[PET-MAD-S 1.6+D3(BJ) (machine-learned potential)] Bi2BrClO2 (space group P4mm): volume per atom = 19.7 A^3/atom
[r2SCAN] Ba5SrPd4Cd4 (space group C2/m): density = 6.124 g/cm3, mean NN distance = 3.055 Å, a-axis length = 6.485 Å, unit cell dimension b = 21.27 Å, unit-cell edge length c = 6.487 Å, lattice angle β of the conventional cell = 91.68 deg
[PBEsol] B4Nb3(1 0 0) surface (space group Immm), 4.7-Å-thick slab: calculated electronic band gap = 0.00 eV; vs measured: bulk B4Nb3 (Immm): band gap = 0 eV (metallic, no gap)
[PET-OMat-S (machine-learned potential)] CsCl-type RhSm: volume per atom = 21.5 A^3/atom; vs measured: volume = 20.78 Å³/atom (diffraction)